DFT-PBEsol gives Zn2In2PNO2 (space group Pm) a V/N of 15.6 Å3/atom.
In the lab, LiAlSe2 (Pna21) shows a band gap of 3.6 eV (powder, optical band gap). LAK predicts that LiAlSe2 (space group I-42d) has a computed bandgap of 3.78 eV.
DFT-PBEsol predicts that TiHfF<sub>6</sub> (space group Fm-3m) has a cell parameter a of 8.135 Å.
DFT-r2SCAN gives a neutral K vacancy in KMgBi (space group P4/nmm) (24-atom cell) an average nearest-neighbor outward relaxation at the defect site of -0.025 Å and a largest displacement magnitude among host-lattice atoms of 0.120 Å.
DFT-PBEsol gives a vanadium atom occupying a Zr lattice site in Zr<sub>2</sub>Si (space group I4/mcm) (1 of 16 replaced) a density of states within about 0.4 eV of the Fermi energy of 0.595 states/eV per atom.
SOGGA predicts that a (110)-oriented film of AlPt<sub>2</sub>Co<sub>3</sub> (t<sub>film</sub> ≈ 8 Å, surface ∥ parent {110}_tet, Mn replacing the outermost Al) has a computed bandgap of 0.00 eV.
DFT-PBEsol predicts that a neutral Te vacancy (site 2 of 7) in Cd3Zn4Te7 (space group P1) (42-atom cell, from the pure elements) has a ΔE<sub>f</sub> of 2.55 eV.
r2SCAN+rVV10 predicts that a neutral native Cl interstitial in ZrSHCl (space group R3m) (28-atom simulation cell) (remark: doubtful: the moment doesn't fit the electron count, so bands are partly filled on this k-mesh) has a net magnetic moment of the simulation cell (spin only) of 0.509 μB and a largest single-site spin moment (m<sub>max</sub>) of 0.101 μB.
r2SCAN+rVV10+SOC predicts that Zr<sub>2</sub>HfC<sub>3</sub> (space group P-3m1) has a density of states within about 0.2 eV of the Fermi energy of 0.126 states/eV per atom.
DFT-r2SCAN gives the ε-FeSi (001) surface (space group P2<sub>1</sub>3) (4.4 Å slab) a mean nearest-neighbor separation of 2.319 Å, a film thickness measured between the outermost atomic centers of 3.163 Å and a smallest interatomic separation of 2.280 Å.
DFT-r2SCAN predicts that the Zr<sub>3</sub>Hf<sub>2</sub>N<sub>4</sub> (10-11) surface (space group P-3m1) (8.2 Å slab) has a mean nearest-neighbor separation of 2.175 Å, a film thickness measured between the outermost atomic centers of 7.346 Å and a smallest interatomic separation of 2.024 Å.
r2SCAN+D4 predicts that a neutral Ga monovacancy (site 1 of 3) in BiGa<sub>4</sub>Au<sub>3</sub>Sr<sub>2</sub> (space group P-4m2) (30-atom supercell, elemental reference states) has a ΔE<sub>f</sub> of 1.38 eV.
HISS gives NiRhBa<sub>2</sub> (space group R3m) a density of states within about 0.2 eV of the Fermi energy of 0.451 states/eV per atom, a spin polarization around the Fermi energy of -51.66 % and a largest single-site spin moment (m<sub>max</sub>) of 0.672 μB.
r2SCAN+rVV10 predicts that neutral antisite Hf on the Mg sublattice (site 1 of 3) in Au<sub>6</sub>HfMg<sub>5</sub> (space group P-1) (24-atom simulation cell) has a density of states within about 0.4 eV of the Fermi energy of 0.391 states/eV per atom.
PBEsol+DMFT predicts that S substituting for F in Rb2NaTiF6 (space group Fm-3m) (1 in 24) has a largest long-lived d-shell local moment in the paramagnetic state of 0.976 μB and a largest unscreened (instantaneous) d-shell local moment of 1.218 μB.
DFT-r2SCAN gives a Ga atom occupying an As lattice site (site 1 of 3) in Co<sub>3</sub>RhLa<sub>2</sub>As<sub>4</sub> (space group C222) (1 of 12 replaced) a density of states within about 0.4 eV of the Fermi energy of 0.595 states/eV per atom, a spin polarization around the Fermi energy of -0.01 %, a net magnetic moment of the simulation cell (spin only) of 3.861 μB and a largest single-site spin moment (m<sub>max</sub>) of 1.413 μB.
DFT-r2SCAN gives Y<sub>8</sub>C<sub>3</sub>NSe<sub>4</sub> (space group R-3m) a formation energy from the elements of -1.60 eV atom⁻¹.
PET-OMat-S (machine-learned potential) predicts that AlNi<sub>2</sub>Hf<sub>2</sub>As (space group I-42d) has a bulk elastic modulus of 140 GPa.
DFT-r2SCAN predicts that Br substituting for Se (site 4 of 4) in MgCd2SSe2 (space group Cm) (1 in 12) has a cell parameter a of 15.65 Å, a lattice constant b of 4.255 Å, a lattice parameter c of 10.18 Å, an average bond length at the dopant site (4 nearest neighbors) of 2.875 Å and a relative change in mean atomic volume of 1.886 %.
vdW-DF-cx predicts that the (11-20) surface of La2IrAg (space group R-3m) (6.3 Å film) has a vacuum work function of 2.76 eV.
DFT-PBEsol predicts that Zr substituting for Ti (next to 4 Pt, 4 Ti and 4 Zn) in Ti3Pt2Zn (space group Pmma) (1 in 12) has a density of states within about 0.4 eV of the Fermi energy of 0.963 states/eV per atom.
DFT-r2SCAN predicts that VBa<sub>2</sub>Se<sub>3</sub>S (space group P2<sub>1</sub>) has a crystallographic density D<sub>x</sub> of 4.662 g cm⁻³, a mean nearest-neighbor separation of 2.563 Å, a cell parameter a of 7.086 Å, a lattice constant b of 6.861 Å, a lattice parameter c of 9.207 Å and a ∠(a, c) of the conventional cell of 108.9 deg.
BEEF-vdW gives the (101) surface of RhAuIn4 (space group P4/mmm) (3.7 Å film) (remark: doubtful: it includes the strain energy of another functional's geometry) a surface energy of 0.60 J/m².
As measured, TiBaO3 (tetragonal, P4mm) has a formation enthalpy of -1641 kJ/mol. DFT-HSE06 gives h-TiBaO<sub>3</sub> a formation energy from the elements of -3.23 eV atom⁻¹.
DFT-r2SCAN gives a neutral Al vacancy (8-fold site) in Ca2ScPt4Al3 (space group P-4m2) (30-atom cell, from the pure elements) a ΔE<sub>f</sub> of 2.22 eV.
DFT-r2SCAN gives the Al<sub>2</sub>PdPt<sub>2</sub>Zr<sub>3</sub>Mg (010) surface (space group Amm2) (12.4 Å slab) a vacuum work function of 3.88 eV.
PBEsol+SOC predicts that the RuPu (110) surface (space group Pm-3m) (7.0 Å slab) (remark: doubtful) has a density of states within about 0.2 eV of the Fermi energy of 2.782 states/eV per atom, a largest single-site spin moment (m<sub>max</sub>) of 4.684 μB and a magnitude of the largest atomic orbital magnetic moment of 2.342 μB.
DFT-HSE06 predicts that an As atom occupying a P lattice site in Nb<sub>5</sub>B<sub>2</sub>P (space group Fmmm) (1 of 4 replaced) has a density of states within about 0.4 eV of the Fermi energy of 0.208 states/eV per atom.
BLYP gives Ti substituting for Ge in stannite Cu2ZnGeSe4 (space group I-42m) (1 in 4) (remark: doubtful: it includes the strain energy of another functional's geometry) an energy of substitution of -2.57 eV.
DFT-PBEsol predicts that the Pb<sub>2</sub>SrTe<sub>3</sub> (11-20) surface (space group P-3m1) (11.5 Å slab) has a surface energy of 0.49 J/m².
PET-OMat-S (machine-learned potential) gives Al<sub>8</sub>Pt<sub>2</sub>Rh<sub>5</sub>Ir (space group Fmmm) a Hill-averaged shear modulus G<sub>H</sub> of 83.91 GPa, a Young's modulus E in the Hill approximation of 219.6 GPa, a highest zone-center phonon frequency of the computed cell of 329.1 1/cm, an excess enthalpy over a mechanical mixture of Pmmm Rh<sub>3</sub>PtAl<sub>4</sub> and Pmmm Ir<sub>3</sub>PtAl<sub>4</sub> of -3.170 meV per atom, a Voigt-Reuss-Hill Poisson ratio ν<sub>VRH</sub> of 0.309 and a v<sub>L</sub> (polycrystal) of 5.555 km/s.
RS-DDH predicts that a neutral S monovacancy in Cd<sub>5</sub>S<sub>4</sub>Se (space group I-4) (30-atom simulation cell) has a computed largest spacing between adjacent energy levels near the Fermi level of 2.683 eV and a computed ε(lowest unoccupied) − ε(highest occupied) of 2.683 eV.